Simulation summary

When monoclinic Ge5S4Se in C2/m, no. 12 is calculated with GGA-PBEsol, the volume per atom is 19.5 Å^3/atom. Experiment gives Pt3Zn (Pm-3m) a volume of 14.75 Å³/atom (diffraction). We ran r²SCAN on Pt3Zn in P4/mmm and found that its volume per atom is 14.7 Å^3/atom. We ran HSE on rhombohedral Sc2SbAsO6 in R3m, no. 160 (-0.8% biaxial strain in the (10-10) plane) and found that its volume per atom is 14.6 Å^3/atom. As measured, Sr3V2O8 (R-3m) has a volume of 14.10 Å³/atom (diffraction). We ran rev-vdW-DF2 on palmierite-type Sr3V2O8 and found that its volume per atom is 14.2 Å^3/atom. We ran GGA-PBEsol on trigonal MgCdZnS3 in P3m1, no. 156 (-3.6% biaxial strain in the (0001) plane) and found that its volume per atom is 21.1 Å^3/atom. In the lab, Ag3Sb (Pmmn) shows a volume of 19.03 Å³/atom (diffraction). When Ag3Sb in Pmmn is calculated with HSE, the volume per atom is 19.7 Å^3/atom. As measured, K2Se (Fm-3m) has a volume of 37.69 Å³/atom (diffraction). We ran GGA-PBEsol on K2Se in Fdd2 and found that its volume per atom is 35.0 Å^3/atom. We ran GGA-PBEsol on tetragonal SnSiAs2 in I-42d, no. 122 and found that its volume per atom is 23.1 Å^3/atom. We ran GGA-PBEsol on Ag2InBS4 in I-4 and found that its volume per atom is 19.6 Å^3/atom. We ran HSE12s on orthorhombic TaTi3Mo4 in Pmmm, no. 47 and found that its volume per atom is 15.8 Å^3/atom. When orthorhombic In4BSb5 in Imm2, no. 44 (+0.5% biaxial strain in the (001) plane) is calculated with HSE03, the volume per atom is 31.3 Å^3/atom. When V5Os in Cmmm is calculated with optPBE-vdW, the volume per atom is 13.5 Å^3/atom. We ran r²SCAN on cubic Co3Rh in Pm-3m, no. 221 and found that its volume per atom is 11.9 Å^3/atom. When monoclinic YClBr2 in C2/m, no. 12 (+2.25% biaxial strain in the (001) plane) is calculated with DFT-LDA, the volume per atom is 32.4 Å^3/atom. We ran PBEsol+D3 on chalcopyrite-type ZnSnSb2 (+1.5% biaxial strain in the (110) plane) and found that its volume per atom is 31.6 Å^3/atom. We ran HSE on orthorhombic Na3H2F in Immm, no. 71 and found that its volume per atom is 13.3 Å^3/atom.